Computed values

calcium ruthenium oxide Ca<sub>4</sub>RuO<sub>6</sub> in No. 167, (01-12) surface plane, O termination above Ca, from the bulk band edges
functional: r2SCAN meta-GGA
IP: 4.31 eV

strontium magnesium hydride Sr<sub>2</sub>MgH<sub>6</sub> in No. 164, (10-10) surface plane, H termination above Sr, from the bulk band edges
functional: HSE06 hybrid DFT
IP: 3.55 eV

1T-SnSe<sub>2</sub>(10-13) surface in No. 164, Se termination above Se, Sn and Se, from the bulk band edges
functional: HSE06 hybrid DFT
IP: 6.79 eV

Ba2MgTeO6 in Fm-3m, (100) surface, ending in O over 2 Ba, from the bulk band edges
functional: HSE06 hybrid DFT
IP: 4.89 eV

quadruple perovskite CaCu<sub>3</sub>Mn<sub>4</sub>O<sub>12</sub>(310) surface in No. 204, Cu (out of Cu<sub>2</sub>Mn<sub>2</sub>) termination above 3 O, from the bulk band edges
functional: r2SCAN meta-GGA
IP: 5.43 eV

LaF3 in P-3c1, (10-10) surface, ending in F over LaF, F and F, from the bulk band edges
functional: r2SCAN meta-GGA
IP: 8.11 eV
measured: LaF3 (P-3c1): ionisation energy = 11.7 eV (film, ultraviolet photoemission threshold)

Ag<sub>2</sub>In<sub>2</sub>Se<sub>3</sub>S(20-1) surface in No. 5, Ag termination above S, from the bulk band edges
functional: r²SCAN+rVV10
IP: 5.74 eV

Sc2V2O7 in P-1, (010) surface, ending in O over O, Sc, V, O and O, from the bulk band edges
functional: HSE06 hybrid DFT
IP: 5.51 eV

Rb<sub>2</sub>Cu(H<sub>2</sub>P<sub>2</sub>O<sub>7</sub>)<sub>2</sub>·2H<sub>2</sub>O(001) surface in No. 2, O termination above H, from the bulk band edges
functional: r2SCAN meta-GGA
IP: 6.15 eV

BaHf2O5 in C2/m, (100) surface, ending in O over HfO, from the bulk band edges
functional: r2SCAN meta-GGA
IP: 5.54 eV

half-Heusler ScPtSb(311) surface, a half-occupied layer of Sc termination above Pt, from the bulk band edges
functional: HSE06 hybrid DFT
IP: 3.69 eV

barium germanide BaGe<sub>2</sub> in No. 62, (101) surface plane, 2 Ge termination above Ba, from the bulk band edges
functional: r2SCAN meta-GGA
IP: 3.97 eV

Rb2RuO4 in Pnma, (101) surface, ending in 2 O over Rb, from the bulk band edges
functional: r2SCAN meta-GGA
IP: 4.02 eV

barium molybdenum fluoride BaMoF<sub>6</sub> in No. 2, (10-1) surface plane, F termination above F, F and BaMo, from the bulk band edges
functional: r²SCAN+U
IP: 7.09 eV

Bi2Te2O7 in C2/m, (11-1) surface, ending in BiO2 over Te, from the bulk band edges
functional: r2SCAN meta-GGA
IP: 5.45 eV

Pb<sub>2</sub>CdO<sub>2</sub>Cl<sub>2</sub>(20-3) surface in No. 12, Cl termination above Pb, Cd and O, from the bulk band edges
functional: r²SCAN+rVV10
IP: 6.24 eV

Ba<sub>2</sub>Ni<sub>2</sub>ClF<sub>7</sub>(001) surface in No. 11, Cl termination above Ba, from the bulk band edges
functional: HSE06 hybrid DFT
IP: 7.20 eV

In<sub>2</sub>TeO<sub>6</sub>(11-20) surface in No. 150, 2 In termination above 2 O, from the bulk band edges
functional: r2SCAN meta-GGA
IP: 7.41 eV

ordered Hf<sub>0.5</sub>Zr<sub>0.5</sub>O<sub>2</sub>(001) surface in No. 88, 2 O termination above HfZr, from the bulk band edges
functional: r2SCAN meta-GGA
IP: 8.26 eV

BaMn<sub>3</sub>(P<sub>2</sub>O<sub>7</sub>)<sub>2</sub>(010) surface in No. 14, O (out of MnO<sub>3</sub>) termination above PO, O, MnO<sub>2</sub> (out of MnO<sub>3</sub>) and O, from the bulk band edges
functional: HSE06 hybrid DFT
IP: 8.29 eV

MgZnSe2 in Cm, (30-1) surface, ending in MgZnSe2 over MgZnSe2, from the bulk band edges
functional: HSE06 hybrid DFT
IP: 6.61 eV

KNOF2 in Pnma, (100) surface, ending in N over O, from the bulk band edges
functional: HSE06 hybrid DFT
IP: 7.45 eV

beryllium phosphide BeP<sub>2</sub> in No. 15, (11-1) surface plane, Be<sub>3</sub>P<sub>3</sub> termination above BeP<sub>5</sub>, from the bulk band edges
functional: HSE06 hybrid DFT
IP: 5.40 eV

barium chromium fluoride BaCrF<sub>4</sub> in No. 140, (100) surface plane, 2 F termination above BaCr, from the bulk band edges
functional: r²SCAN+U
IP: 5.04 eV